First-principles data

1. Li2ScGaS4 (I-4): HSE (remark: doubtful: it includes the strain energy of another functional's geometry) E_form -1.44 eV atom⁻¹
2. Al3Te2Se (C2/m, no. 12): RPA@r2SCAN (remark: doubtful: the cell and its end members may not have kept one structure) E_mix (ref. AlTe and AlSe, both Fm-3m) 19.34 meV per atom
3. Rh5Au (P4/mmm): HSE N(E) within ~0.2 eV of EF 0.909 states/eV per atom
4. Co3Al2Ge2 (Immm): GGA-PBEsol average volume per atom 12.6 A^3/atom
5. SnGeSSe (R3m, no. 160), pressurized to 0.5 GPa: r²SCAN dilatation ΔV/V -1.873 %
6. CdO (Fm-3m), +1.6% biaxial strain in the (001) plane, other dimensions held: WC N(E) within ~0.2 eV of EF 0.240 states/eV per atom, average band velocity magnitude at EF 2.219 10⁵ m/s
7. ZrPt2Se5Te (Cm): r2SCAN+D3(BJ) (remark: doubtful) hole eff. mass (directional harmonic avg.) 0.758 m_0
8. Ag3Bi (Pmmn): DFT-LDA E_form 0.07 eV atom⁻¹
9. CuNiLaSi (P-6m2, no. 187), constrained to the SrNiCuSi lattice: SCAN+rVV10 N(E) within ~0.2 eV of EF 0.715 states/eV per atom
10. sodium hexafluorostannate(IV) (P-31m, no. 162): rMS-RPBEl E_form -2.55 eV atom⁻¹
11. CrSbF6 (R-3, no. 148): r²SCAN (remark: without LO-TO splitting) highest Γ-point phonon frequency 565 1/cm
12. Zn3Rh3Ir3VTa2 (Imm2, no. 44): vdW-DF2 E_form -0.50 eV atom⁻¹
13. Zn2AgRu (Fm-3m, no. 225): GGA-PBEsol lowest optical phonon frequency at Γ (imaginary shown as negative) 161.3 1/cm, electron-phonon coupling strength λ 0.096, electron MFP at room temperature 30.51 nm
14. GaAlPd2 (P4/mmm, no. 123): PET-OMat-S (machine-learned potential) E_form -0.70 eV atom⁻¹
15. Zn2CdSSe2 (Cm, no. 8), uniaxial [100] strain of +3%, laterally clamped: r2SCAN+D3(BJ)-ATM mean clamped-ion dielectric constant 6.214, long-wavelength index of refraction (isotropic average) 2.493
16. InZnSr4 (P4/mmm, no. 123), uniaxial [001] strain of +2.4%, laterally clamped: SevenNet-0 (machine-learned potential) lowest optical phonon frequency at Γ (imaginary shown as negative) 31.01 1/cm
17. Mg4SSe2Te (Pmm2, no. 25): GGA-PBEsol (remark: doubtful) hole eff. mass (directional harmonic avg.) 0.671 m_0
18. GaInNAs (Pmc21, no. 26): PET-OMat-S (machine-learned potential) average volume per atom 19.4 A^3/atom
19. Sr6S5Se (C2/m, no. 12), biaxially strained by +0.75% in the (001) plane: DSH calculated Eg 4.23 eV
20. FeNi7 (Fm-3m): HSE (remark: doubtful: the cell isn't fully relaxed) N(E) within ~0.2 eV of EF 0.324 states/eV per atom, spin polarization P close to the Fermi level -26.20 %, highest spin moment of any atom 3.454 μ_B
21. Ni4TeS3 (Pm, no. 6), [100] axis strained uniaxially by -0.75%: r2SCAN+rVV10 (remark: without LO-TO splitting) highest Γ-point phonon frequency 366 1/cm
22. NiSn (P63/mmc): GGA-PBEsol N(E) within ~0.2 eV of EF 0.522 states/eV per atom, average band velocity magnitude at EF 6.932 10⁵ m/s
23. Ag4NaCl5 (I4/mmm, no. 139): PBEsol+D3(BJ) average volume per atom 19.8 A^3/atom
24. MgGeP2O8 (C2/m, no. 12): HSE06+BSE binding energy Eb of the lowest-energy direct exciton 0.826 eV, RI at 589 nm (incl. excitons) 1.783
25. InYSe3 (R3m, no. 160): HLE16 hole eff. mass (directional harmonic avg.) 0.737 m_0
26. Zn3S2Se (P3m1, no. 156), ε_biax = +3% in the (0001) plane, all other strains zero: PBE0@PBE calculated minimum direct energy gap 3.221 eV
27. CaPbSn2Te4 (P2/m): HSE calculated minimum direct energy gap 0.894 eV
28. WMo2S5Te (Cm): HSE06+D3(BJ) me* 0.49 m_0
29. bismuth orthotantalate (Cm, no. 8): r2SCAN+D3(BJ)-ATM average volume per atom 15.2 A^3/atom [observed: BiTaO4 (Pnna): volume 13.72 Å³/atom (diffraction)]
30. Rh2TiHf3 (P4mm, no. 99), biaxially strained by -0.75% in the (001) plane: r²SCAN (remark: without LO-TO splitting) highest Γ-point phonon frequency 268 1/cm
31. Sn3Si2Ge (Cm): HISS E_mix (ref. SnGe and SnSi, both Imm2) 11.24 meV per atom
32. WHf3S8 (P-6m2): r2SCAN-L (remark: doubtful: it includes the strain energy of another functional's geometry) E_form -1.33 eV atom⁻¹